First-principles data

MACE-MPA-0 (machine-learned potential) predicts that Co₆BPb₂ (space group Fm3̄m) has a mean atomic volume of 12.9 Å^3/atom.

SevenNet-l3i5 (machine-learned potential) predicts that Ba₂SrAlO (space group P4/mmm) has a mean atomic volume of 32.0 Å^3/atom.

GGA-PBEsol gives TaAlCo₂Cu₂ (space group Imm2) a mean atomic volume of 12.4 Å^3/atom.

MACE-MPA-0 (machine-learned potential) predicts that Ir₃RuO₈ (space group R3̄) has a mean atomic volume of 10.1 Å^3/atom.

In the lab, SrSn2As2 (R-3m) shows a volume of 27.27 Å³/atom (diffraction). r²SCAN predicts that SrSn₂As₂ (space group R3̄m) has a mean atomic volume of 28.0 Å^3/atom.

PET-OMAD-S (machine-learned potential) predicts that Pb₈Sn₂Se₆TeS₃ (space group Pm) has a mean atomic volume of 27.7 Å^3/atom.

r²SCAN gives V₃Cu (space group Cmmm) a mean atomic volume of 12.8 Å^3/atom.

GGA-PBEsol gives VWAsP (space group Pmn2₁) a mean atomic volume of 14.5 Å^3/atom.

PET-OMat-S (machine-learned potential) gives NiAuZn₃ (space group P2₁/m) a mean atomic volume of 14.3 Å^3/atom.

PET-OMat-S (machine-learned potential) gives Ti5Mo (space group Cmmm) a mean atomic volume of 16.9 Å^3/atom.

r2SCAN+D4 predicts that CdInPSe (space group R3m) has a mean atomic volume of 26.9 Å^3/atom.

GGA-PBEsol predicts that Hf₃ZrTi₂Ge₃ (space group Amm2) has a mean atomic volume of 18.0 Å^3/atom.

r²SCAN predicts that Ba4SnPbBi5 (space group Pm) has a mean atomic volume of 38.8 Å^3/atom.

PET-OMat-S (machine-learned potential) predicts that HfTiMo₂W₂O₁₈ (space group I4mm) has a mean atomic volume of 14.8 Å^3/atom.

SevenNet-0 (machine-learned potential) predicts that Ca₃Ag₂Zn₇ (space group R3̄m) has a mean atomic volume of 19.7 Å^3/atom.

PET-OMat-S (machine-learned potential) gives Sc₄Hf₃ZrIr₄Co₄ (space group P4̄3m) a mean atomic volume of 16.6 Å^3/atom.